Calculated properties

* NaTl-type InLi: DFT (LDA) atomic volume 18.8 Å³ per atom; vs observed: volume = 19.53 Å³/atom (diffraction)
* SnGe9 (space group Imm2, no. 44), (100) plane strained biaxially by -1%: DFT-PBE atomic volume 24.7 Å³ per atom